MoCoAl10 (space group R-3, No. 148), +0.8% biaxial strain in the (0001) plane
functional: EAM (force field)
remark: doubtful: it relaxed to a cell whose proportions differ from the given one's by over 8%
cell volume per atom: 16 A^3/atom

KGeAsF2 (space group P-6m2, No. 187), at 1.5 GPa
functional: PBEsol
cell volume per atom: 20 A^3/atom

ordered PbS0.5Te0.5 (space group R-3m, No. 166), +1% biaxial strain in the (11-20) plane
functional: optB88-vdW
cell volume per atom: 33 A^3/atom

ordered W0.6Mo0.4 (space group Fmmm, No. 69), +2% biaxial strain in the (001) plane
functional: PET-OMat-S (machine-learned potential)
cell volume per atom: 16 A^3/atom

rutile SnO2 (space group P4_2/mnm, No. 136), +3% uniaxial strain along [001]
functional: rigid-ion Morse (force field)
cell volume per atom: 12 A^3/atom
experiment: unstrained SnO2 (P42/mnm): volume = 11.91 Å³/atom (diffraction)

In2GaYN4 (space group P3m1, No. 156)
functional: PET-MAD-S 1.6 (machine-learned potential)
cell volume per atom: 15 A^3/atom

LiAg2As (space group Fm-3m, No. 225)
functional: SevenNet-l3i5 (machine-learned potential)
cell volume per atom: 17 A^3/atom

Zn2HgS2Se (space group P3m1, No. 156)
functional: Stillinger-Weber (force field)
cell volume per atom: 22 A^3/atom

cubic RbNiF3
functional: PBE+U
cell volume per atom: 14 A^3/atom
experiment: RbNiF3 (P63/mmc): volume = 14.09 Å³/atom (diffraction)

LN-type ZnSnO3
functional: PBE
cell volume per atom: 12 A^3/atom

Mg2TiSiO6 (space group R3, No. 146), at 9 GPa
functional: MACE-MPA-0 (machine-learned potential)
cell volume per atom: 9 A^3/atom

ordered Mg2Ge0.5Si0.5O4 (space group P3m1, No. 156), +1.5% biaxial strain in the (10-10) plane
functional: PBEsol
cell volume per atom: 11 A^3/atom

KAgBr2 (space group P-3m1)
functional: r²SCAN
cell volume per atom: 29 A^3/atom

cubic perovskite PbSnO3
functional: PBEsol
cell volume per atom: 14 A^3/atom
experiment: PbSnO3 (Fd-3m): volume = 15.39 Å³/atom (diffraction)

greenockite (CdS), -1% biaxial strain in the (10-10) plane
functional: vdW-DF-cx
cell volume per atom: 25 A^3/atom
experiment: unstrained CdS (P63mc): volume = 25.12 Å³/atom (diffraction)

AgInO2 (space group P4mm, No. 99)
functional: PBE+D3(BJ)
cell volume per atom: 14 A^3/atom
experiment: AgInO2 (R-3m): volume = 14.63 Å³/atom (diffraction)

LaTiNO2 (space group Pmma, No. 51)
functional: r²SCAN
cell volume per atom: 12 A^3/atom

ErAs (space group Fm-3m)
functional: r²SCAN
remark: not the ground state
cell volume per atom: 24 A^3/atom
experiment: volume = 23.54 Å³/atom (diffraction)

PbSnSeTe (space group R3m, No. 160), -1.2% biaxial strain in the (0001) plane
functional: TPSS
cell volume per atom: 31 A^3/atom

SrSc2SnO6 (space group R32, No. 155)
functional: rigid-ion Morse (force field)
cell volume per atom: 13 A^3/atom

TaNb5N6 (space group Cm), -1.5% biaxial strain in the (001) plane
functional: PBE
cell volume per atom: 11 A^3/atom

SnTiS4 (space group P3m1, No. 156)
functional: r²SCAN+D3(BJ)
cell volume per atom: 21 A^3/atom

Y3Cr2Si3 (space group Cmcm, No. 63)
functional: PBE
cell volume per atom: 20 A^3/atom

PbZrO3 (space group Amm2, No. 38), +1.6% biaxial strain in the (010) plane
functional: r²SCAN
cell volume per atom: 15 A^3/atom
experiment: unstrained PbZrO3 (Amm2): volume = 14.36 Å³/atom (diffraction)

BaMn5O7 (space group P6_3mc, No. 186)
functional: PBE+U
cell volume per atom: 14 A^3/atom

BiSi2NbO8 (space group I-4m2), +2.25% uniaxial strain along [001]
functional: PBEsol
cell volume per atom: 12 A^3/atom

W3Ru3AlSi2 (space group P-62m, No. 189)
functional: PET-OMat-S (machine-learned potential)
cell volume per atom: 14 A^3/atom

InN (space group F-43m, No. 216), -3% biaxial strain in the (001) plane
functional: LDA
cell volume per atom: 15 A^3/atom
experiment: unstrained InN (P63mc): volume = 15.39 Å³/atom (diffraction)

ordered CdSe0.25S0.25Te0.5 (space group Pm, No. 6), +2.4% biaxial strain in the (001) plane
functional: PBEsol
cell volume per atom: 31 A^3/atom

La2ScAlO6 (space group P4/mmm, No. 123), at 5 GPa
functional: PET-OMAD-S (machine-learned potential)
cell volume per atom: 12 A^3/atom

L21 Cu2CoSn
functional: PBEsol
cell volume per atom: 13 A^3/atom

Ti2Pd2AlP (space group R3m, No. 160)
functional: PBE
cell volume per atom: 17 A^3/atom